DFT results

MoSTe (Cm, #8), -3% strain applied along the [010] axis by HSE06+D3(BJ) -> V/N 19.7 Å³ per atom
ordered Cd0.75Hg0.25SbAs (R3m, #160), +1.5% equibiaxial strain in (0001) by GGA-PBEsol -> V/N 24.9 Å³ per atom
Mg2AgInSe4 (I-42m, #121) by r²SCAN -> V/N 27.2 Å³ per atom
MgSbS2I (C2/m, #12) by r²SCAN+SOC -> V/N 25.9 Å³ per atom
ordered Hf0.5Zr0.5SnS4 (Cm, #8) by rVV10 -> V/N 23.5 Å³ per atom
ordered Ga0.5Al0.5P0.5Sb0.5 (Pmm2, #25) by PET-OMAD-S (machine-learned potential) -> V/N 24.2 Å³ per atom
Ga3BP4 (R3m, #160) by GFN1-xTB (tight binding) -> V/N 20.0 Å³ per atom
ordered Cd0.75Zn0.25S0.75Te0.25 (P3m1, #156), +1.5% equibiaxial strain in (0001) by DFT-LDA -> V/N 25.4 Å³ per atom
CuHg2AlSe4 (I-42m) by PET-OMat-S (machine-learned potential) -> V/N 26.2 Å³ per atom
CsMg4PAs2 (P4/mmm, #123), +2% equibiaxial strain in (100) by HSE -> V/N 27.3 Å³ per atom
ordered Cd0.6Zn0.4S0.8Te0.2 (R3m, #160) by PET-MAD-S 1.6 (machine-learned potential) -> V/N 24.7 Å³ per atom
fluorite-type SrCl2 (Fm-3m) by r²SCAN -> V/N 28.6 Å³ per atom; vs experiment: volume 28.30 Å³/atom (diffraction)
Au2ZnGeSe4 (I-4, #82) by DFT-LDA -> V/N 23.4 Å³ per atom
Co3RuAl2 (P4mm) by BEEF-vdW -> V/N 12.3 Å³ per atom
ScTaN2O (Fmm2, #42) by GGA-PBEsol -> V/N 12.4 Å³ per atom
Cd2Hg3ZnS6 (Cm, #8) by GGA-PBEsol -> V/N 24.0 Å³ per atom